Calculated properties

## monoclinic CsInSe₂ [C2/c, #15], temperature: 300
Boltzmann equation in r2SCAN+rVV10 results
average lattice thermal conductivity at room temperature from the Boltzmann transport equation with r2SCAN: 0.41 W/mK
r2SCAN BTE phonon thermal conductivity κph in the direction of poorest heat conduction at room temperature: 0.28 W/mK
ratio of maximum to minimum directional lattice thermal conductivity at room temperature from the Boltzmann transport equation with the r2SCAN functional: 1.76
mode-averaged phonon linewidth normalized by frequency at room temperature in r2SCAN with van der Waals corrections: 6.6 %
coherence fraction κC/(κP + κC) at room temperature in vdW-corrected r2SCAN: 35 %

## triclinic Al₂BeO₆Si [P1̄, #2], temperature: 300
Boltzmann equation in r2SCAN results
average lattice thermal conductivity at room temperature from the Boltzmann transport equation with r2SCAN: 30.42 W/mK
lowest directional κL at room temperature (r2SCAN): 24.7 W/mK
ratio of maximum to minimum directional lattice thermal conductivity at room temperature from the Boltzmann transport equation with the r2SCAN functional: 1.38
⟨Γ/ω⟩ (phonon BTE, r2SCAN, 300 K): 0.64 %
fractional contribution of intermode tunnelling to κph at room temperature from the phonon Boltzmann equation in r2SCAN: 1.96 %

## tetragonal germanium ditelluride [I4̄2d, #122], temperature: 300
Boltzmann equation in r2SCAN results
average lattice thermal conductivity at room temperature from the Boltzmann transport equation with r2SCAN: 1.48 W/mK
r2SCAN BTE phonon thermal conductivity κph in the direction of poorest heat conduction at room temperature: 1.27 W/mK
ratio of maximum to minimum directional lattice thermal conductivity at room temperature from the Boltzmann transport equation with the r2SCAN functional: 1.50
mean relative phonon linewidth at room temperature (r2SCAN): 1.4 %
r2SCAN coherence fraction κC/(κP + κC) at room temperature: 3.00 %

## trigonal O₂₀Sb₄Si₄SrTl₂ [P3̄1m, #162], temperature: 300
Boltzmann equation in r2SCAN+rVV10 results
average lattice thermal conductivity at room temperature from the Boltzmann transport equation with r2SCAN: 7.98 W/mK
r2SCAN BTE phonon thermal conductivity κph in the direction of poorest heat conduction at room temperature: 0.50 W/mK
ratio of maximum to minimum directional lattice thermal conductivity at room temperature from the Boltzmann transport equation with the r2SCAN functional: 23.41
⟨Γ/ω⟩ (phonon BTE, r2SCAN, 300 K): 1.20 %
fractional contribution of intermode tunnelling to κph at room temperature from the phonon Boltzmann equation in r2SCAN: 4.00 %

## orthorhombic CuSe₃TlZr [Cmcm, #63], temperature: 300
Boltzmann equation in r2SCAN+rVV10 results
average lattice thermal conductivity at room temperature from the Boltzmann transport equation with r2SCAN: 1.32 W/mK
r2SCAN BTE phonon thermal conductivity κph in the direction of poorest heat conduction at room temperature: 0.56 W/mK
ratio of maximum to minimum directional lattice thermal conductivity at room temperature from the Boltzmann transport equation with the r2SCAN functional: 3.56
⟨Γ/ω⟩ (phonon BTE, r2SCAN, 300 K): 3.91 %
fractional contribution of intermode tunnelling to κph at room temperature from the phonon Boltzmann equation in r2SCAN: 14.19 %
measured: thermal conductivity 0.88 W/(m K) (295 K)

## orthorhombic RbSb₉SnSr₁₀ [Iba2, #45], temperature: 300
Boltzmann equation in r2SCAN+rVV10 results
average lattice thermal conductivity at room temperature from the Boltzmann transport equation with r2SCAN: 0.41 W/mK
r2SCAN BTE phonon thermal conductivity κph in the direction of poorest heat conduction at room temperature: 0.39 W/mK
ratio of maximum to minimum directional lattice thermal conductivity at room temperature from the Boltzmann transport equation with the r2SCAN functional: 1.08
mode-averaged phonon linewidth normalized by frequency at room temperature in r2SCAN with van der Waals corrections: 3.5 %
coherence fraction κC/(κP + κC) at room temperature in vdW-corrected r2SCAN: 54 %

## Cs2Si2Te2Se3 [P213], temperature: 300
Boltzmann equation in r2SCAN+rVV10 results
average lattice thermal conductivity at room temperature from the Boltzmann transport equation with r2SCAN: 0.19 W/mK
r2SCAN BTE phonon thermal conductivity κph in the direction of poorest heat conduction at room temperature: 0.19 W/mK
ratio of maximum to minimum directional lattice thermal conductivity at room temperature from the Boltzmann transport equation with the r2SCAN functional: 1.00
mode-averaged phonon linewidth normalized by frequency at room temperature in r2SCAN with van der Waals corrections: 5.6 %

## HfTiS6 [Pm], temperature: 300
Boltzmann equation in r2SCAN+rVV10 results
average lattice thermal conductivity at room temperature from the Boltzmann transport equation with r2SCAN: 7.96 W/mK
lowest directional κL at room temperature (r2SCAN+vdW): 1.51 W/mK
ratio of maximum to minimum directional lattice thermal conductivity at room temperature from the Boltzmann transport equation with the r2SCAN functional: 9.62
mode-averaged phonon linewidth normalized by frequency at room temperature in r2SCAN with van der Waals corrections: 2.4 %
fractional contribution of intermode tunnelling to κph at room temperature from the phonon Boltzmann equation in r2SCAN: 2.00 %

## orthorhombic AlBeGaO₄ [Pnma, #62], temperature: 300
Boltzmann equation in r2SCAN results
average lattice thermal conductivity at room temperature from the Boltzmann transport equation with r2SCAN: 16.06 W/mK
lowest directional κL at room temperature (r2SCAN): 10.6 W/mK
ratio of maximum to minimum directional lattice thermal conductivity at room temperature from the Boltzmann transport equation with the r2SCAN functional: 1.89
⟨Γ/ω⟩ (phonon BTE, r2SCAN, 300 K): 0.96 %
fractional contribution of intermode tunnelling to κph at room temperature from the phonon Boltzmann equation in r2SCAN: 3.20 %

## monoclinic Ag₅CrGa₅Mn₄Te₁₅ [Cm, #8], temperature: 300
Boltzmann equation in r2SCAN results
remark: without scattering by electrons or spins
average lattice thermal conductivity at room temperature from the Boltzmann transport equation with r2SCAN: 1.26 W/mK
r2SCAN BTE phonon thermal conductivity κph in the direction of poorest heat conduction at room temperature: 1.22 W/mK
ratio of maximum to minimum directional lattice thermal conductivity at room temperature from the Boltzmann transport equation with the r2SCAN functional: 1.06

## orthorhombic Al₉Sb₅Te₆ [Pmm2, #25], temperature: 300
Boltzmann equation in r2SCAN+rVV10 results
average lattice thermal conductivity at room temperature from the Boltzmann transport equation with r2SCAN: 4.93 W/mK
lowest directional κL at room temperature (r2SCAN+vdW): 2.17 W/mK
r2SCAN+rVV10 anisotropy ratio (max/min) of the lattice thermal conductivity at room temperature: 4.2
mode-averaged phonon linewidth normalized by frequency at room temperature in r2SCAN with van der Waals corrections: 0.6 %
fractional contribution of intermode tunnelling to κph at room temperature from the phonon Boltzmann equation in r2SCAN: 1.74 %

## beta-yttrium disilicate, temperature: 300
Boltzmann equation in r2SCAN results
average lattice thermal conductivity at room temperature from the Boltzmann transport equation with r2SCAN: 8.52 W/mK
lowest directional κL at room temperature (r2SCAN): 6.32 W/mK
lattice thermal conductivity anisotropy κ_max/κ_min at room temperature (r2SCAN): 1.7
mean relative phonon linewidth at room temperature (r2SCAN): 1.7 %
fractional contribution of intermode tunnelling to κph at room temperature from the phonon Boltzmann equation in r2SCAN: 3.40 %
measured: thermal conductivity 5.4 W/(m K) (295 K)

## orthorhombic O₄PtSn [Pmn2₁, #31], temperature: 300
Boltzmann equation in r2SCAN results
average lattice thermal conductivity at room temperature from the Boltzmann transport equation with r2SCAN: 30.55 W/mK
mean relative phonon linewidth at room temperature (r2SCAN): 0.5 %
fractional contribution of intermode tunnelling to κph at room temperature from the phonon Boltzmann equation in r2SCAN: 1.00 %

## zinc-blende cadmium selenide, temperature: 300, grain: 50
Boltzmann equation in r2SCAN results
average lattice thermal conductivity at room temperature from the Boltzmann transport equation with r2SCAN: 8.25 W/mK
r2SCAN BTE phonon thermal conductivity κph in the direction of poorest heat conduction at room temperature: 8.25 W/mK
ratio of maximum to minimum directional lattice thermal conductivity at room temperature from the Boltzmann transport equation with the r2SCAN functional: 1.00
⟨Γ/ω⟩ (phonon BTE, r2SCAN, 300 K): 2.77 %
fractional contribution of intermode tunnelling to κph at room temperature from the phonon Boltzmann equation in r2SCAN: 1.76 %
average lattice thermal conductivity at room temperature for a grain size of 50 nm (r2SCAN): 2.5 W/mK
measured: CdSe (P63mc): thermal conductivity 9 W/(m K) (300 K, approximate)

## YNbN2 [P63/mmc], temperature: 300
Boltzmann equation in r2SCAN results
remark: without scattering by electrons
average lattice thermal conductivity at room temperature from the Boltzmann transport equation with r2SCAN: 80.84 W/mK
r2SCAN BTE phonon thermal conductivity κph in the direction of poorest heat conduction at room temperature: 57.17 W/mK
ratio of maximum to minimum directional lattice thermal conductivity at room temperature from the Boltzmann transport equation with the r2SCAN functional: 1.62

## orthorhombic AlSbTe [Pnma, #62], temperature: 300
Boltzmann equation in r2SCAN results
average lattice thermal conductivity at room temperature from the Boltzmann transport equation with r2SCAN: 6.16 W/mK
r2SCAN BTE phonon thermal conductivity κph in the direction of poorest heat conduction at room temperature: 2.60 W/mK
ratio of maximum to minimum directional lattice thermal conductivity at room temperature from the Boltzmann transport equation with the r2SCAN functional: 4.47
⟨Γ/ω⟩ (phonon BTE, r2SCAN, 300 K): 0.60 %
fractional contribution of intermode tunnelling to κph at room temperature from the phonon Boltzmann equation in r2SCAN: 1.00 %